DFT results

## willemite-II silicon nitride, point defect C_N, 1-in-16 replacement
r²SCAN+rVV10 results
calculated widest gap near the Fermi level: 2.380 eV
calculated gap between filled and empty levels: 1.644 eV
lab value: undoped Si3N4 (amorphous): band gap = 5.0 eV (stoichiometric)

## Al5B2P7 (space group Cm)
HSE06@PBE results
calculated widest gap near the Fermi level: 1.697 eV
calculated gap between filled and empty levels: 1.697 eV

## FeSi-type ruthenium monosilicide (space group P2₁3)
HSE03 results
calculated widest gap near the Fermi level: 0.801 eV
calculated gap between filled and empty levels: 0.801 eV
lab value: band gap = 0.31 eV (activated resistivity)

## TiGeSi2N4O2 (space group P1), Cl substituting for O (next to 2 Si), 16.7% Cl
rSCAN results
calculated widest gap near the Fermi level: 3.293 eV
calculated gap between filled and empty levels: 0.000 eV

## monoclinic Pb₆S₅Se (space group P2/m)
r2SCAN meta-GGA results
calculated widest gap near the Fermi level: 0.652 eV
calculated gap between filled and empty levels: 0.652 eV

## trigonal Sn₄Ge₂Se₃Te₃ (space group P3m1), neutral point defect V_Te (site 3 of 3), periodic cell with 36 atoms
TPSS results
calculated widest gap near the Fermi level: 0.201 eV
calculated gap between filled and empty levels: 0.201 eV

## orthorhombic ordered Hf₀.₇₅Zr₀.₂₅O₂ (space group Amm2)
DFT (PBEsol) results
calculated widest gap near the Fermi level: 4.421 eV
calculated gap between filled and empty levels: 4.421 eV

## CuZn2GaS4 (space group I-42m), neutral S vacancy, 32-atom cell
DFT (PBEsol) results
calculated widest gap near the Fermi level: 1.214 eV
calculated gap between filled and empty levels: 1.214 eV

## trigonal ordered GaSe₀.₇₅S₀.₂₅ (space group P3m1)
HSE06 hybrid DFT results
calculated widest gap near the Fermi level: 1.849 eV
calculated gap between filled and empty levels: 1.849 eV

## tetragonal magnesium oxide (space group P4₂/mnm)
HSE06@PBE results
calculated widest gap near the Fermi level: 5.218 eV
calculated gap between filled and empty levels: 5.218 eV
lab value: MgO (Fm-3m): band gap = 7.8 eV

## rhombohedral silicon (space group R3̄m), point defect P_Si, 12.5% P-doped, under -2% (111) epitaxial strain
rSCAN results
calculated widest gap near the Fermi level: 0.408 eV
calculated gap between filled and empty levels: 0.000 eV
lab value: undoped Si (diamond cubic, Fd-3m): band gap = 1.1 eV

## delafossite cuprous aluminate (space group R3̄m), point defect Au_Al, 1-in-7 replacement
DFT (PBEsol) results
calculated widest gap near the Fermi level: 0.955 eV
calculated gap between filled and empty levels: 0.386 eV

## monoclinic Ga₄CaO₇ (space group C2/c)
HSE06@PBE results
calculated widest gap near the Fermi level: 4.179 eV
calculated gap between filled and empty levels: 4.179 eV

## demicheleite-(I) (bismuth sulfoiodide) (space group Pnma), point defect Cl_I, 1-in-8 replacement
HSE06@PBE results
calculated widest gap near the Fermi level: 2.491 eV
calculated gap between filled and empty levels: 2.491 eV
lab value: undoped BiSI (Pnma): optical gap = 1.64 eV (optical absorption)

## GeSi2N4 (space group Cc)
DFT-LDA results
calculated widest gap near the Fermi level: 3.248 eV
calculated gap between filled and empty levels: 3.248 eV

## tetragonal aluminum arsenide (space group I4̄m2), -1% biaxial strain in the (001) plane
HSE06 hybrid DFT results
calculated widest gap near the Fermi level: 2.027 eV
calculated gap between filled and empty levels: 2.027 eV
lab value: unstrained AlAs (F-43m): band gap = 2.16 eV

## MoW₂S₆, neutral point defect Mo_S (next to 2 Mo and 1 W) in a sheet, periodic cell with 27 atoms
r2SCAN meta-GGA results
calculated widest gap near the Fermi level: 0.663 eV
calculated gap between filled and empty levels: 0.636 eV

## hexagonal HfSiC₂ (space group P6₃mc), neutral point defect Hᵢ, +0.8% biaxial epitaxial strain on (0001) (ordered-phase indexing), 32-atom simulation cell
DFT (PBEsol) results
calculated widest gap near the Fermi level: 0.980 eV
calculated gap between filled and empty levels: 0.000 eV

## trigonal Mg₆S₄TeSe (space group P3), point defect Ag_Mg (next to 4 S), doped with 16.7% silver
r2SCAN meta-GGA results
calculated widest gap near the Fermi level: 3.220 eV
calculated gap between filled and empty levels: 0.000 eV

## Sb4Se3Te3 (space group P-1)
PBEsol0 results
calculated widest gap near the Fermi level: 0.733 eV
calculated gap between filled and empty levels: 0.733 eV
lab value: Sb2Se1.5Te1.5 (alloy): optical gap = 0.09 eV (optical properties)

## zincblende tin carbide, point defect Ga_Sn, 1-in-16 replacement
PBE+D3(BJ) results
calculated widest gap near the Fermi level: 0.830 eV
calculated gap between filled and empty levels: 0.000 eV

## MgGe2Br6 (space group P-3m1), neutral Br vacancy (site 2 of 3), 36-atom cell
LAK results
calculated widest gap near the Fermi level: 1.054 eV
calculated gap between filled and empty levels: 0.840 eV

## Mg3SbBi (space group P3m1), neutral O interstitial, under -0.8% of biaxial strain in the (0001) plane, 45-atom cell
DFT (PBEsol) results
calculated widest gap near the Fermi level: 0.337 eV
calculated gap between filled and empty levels: 0.337 eV

## rhombohedral ordered LiTa₀.₅Nb₀.₅O₃ (space group R3)
PBE0@PBE results
calculated widest gap near the Fermi level: 6.160 eV
calculated gap between filled and empty levels: 6.160 eV

## cubic cesium hexaiodostannate (space group Fm3̄m), neutral point defect V_Cs, periodic cell with 36 atoms
r²SCAN+D3(BJ) results
calculated widest gap near the Fermi level: 0.486 eV
calculated gap between filled and empty levels: 0.000 eV

## monoclinic ordered ZnS₀.₆Te₀.₄ (space group C2), neutral point defect V_Te, periodic cell with 40 atoms
r2SCAN meta-GGA results
calculated widest gap near the Fermi level: 2.196 eV
calculated gap between filled and empty levels: 2.196 eV

## monoclinic Ti₃N₂O₃ (space group Cm)
HSE06 hybrid DFT results
calculated widest gap near the Fermi level: 2.840 eV
calculated gap between filled and empty levels: 2.840 eV

## Al2O3 (space group R3m), Si substituting for Al (6-fold site), 1 in 14
DFT (PBEsol) results
calculated widest gap near the Fermi level: 3.774 eV
calculated gap between filled and empty levels: 0.000 eV
lab value: undoped Al2O3 (α, R-3c): band gap = 8.8 eV (300 K)

## MgCd2ZnS2O2 (space group Amm2), Cl substituting for S (next to 2 Zn), 1 in 8
DFT-LDA results
calculated widest gap near the Fermi level: 0.946 eV
calculated gap between filled and empty levels: 0.000 eV

## monoclinic sodium hydroxide, point defect Ba_Na, doped with 12.5% barium
r2SCAN meta-GGA results
calculated widest gap near the Fermi level: 2.445 eV
calculated gap between filled and empty levels: 0.000 eV

## CdCl2-type nickel(II) chloride, -4.5% biaxial strain in the (0001) plane
PBE+D3(BJ) results
calculated widest gap near the Fermi level: 0.835 eV
calculated gap between filled and empty levels: 0.835 eV
lab value: unstrained NiCl2 (R-3m): band gap = 4.7 eV (single crystal, 100 K, photoconductivity)

## vacancy-ordered double perovskite cesium hafnium chloride, neutral point defect V_Hf, periodic cell with 36 atoms
DFT (PBEsol) results
calculated widest gap near the Fermi level: 2.417 eV
calculated gap between filled and empty levels: 0.834 eV
lab value: undoped Cs2HfCl6 (Fm-3m): optical gap = 5.6 eV (powder, photoluminescence excitation maximum of the intrinsic 375 nm emission)